compound	symmetry	functional	total magnetic moment per atom [Bohr magnetons per atom]	experimental value
orthorhombic Ca₃MnP₃ (calcium manganese phosphide)	Imm2	r2SCAN	0.6	-
monoclinic Br₈IPa₂	C2/m	r2SCAN+rVV10	0.1	-
tetragonal CeOPRu	P4/nmm	r2SCAN	0.2	saturation moment per atom = 0.1075 μB (tetragonal ZrCuSiAs type, single crystal, along c, 2 K, SQUID magnetization)
BaCeAgSe3	Cmcm	r2SCAN+rVV10	0.2	-
monoclinic Ta₄WSe₁₀ (tantalum tungsten selenide)	Cm	r2SCAN+rVV10	0.1	-
orthorhombic intermetallic Y₆Rh₂Au	Immm	r2SCAN	0.0	-
KCuPuSe2S	P21/m	r2SCAN+rVV10	0.0	-
CsCr2ThO8	P-1	r2SCAN+U	0.0	-
monoclinic Cl₆HNiRb₂	C2/m	r2SCAN+U+rVV10	0.0	-
monoclinic Cs₂Li₂NpTe₄ (cesium lithium neptunium telluride)	C2/m	r2SCAN+rVV10	0.0	-
AgS2O7	P-1	r2SCAN	0.0	-
monoclinic intermetallic Ni₂Pt₃Cu₄	C2/m	r2SCAN	0.2	-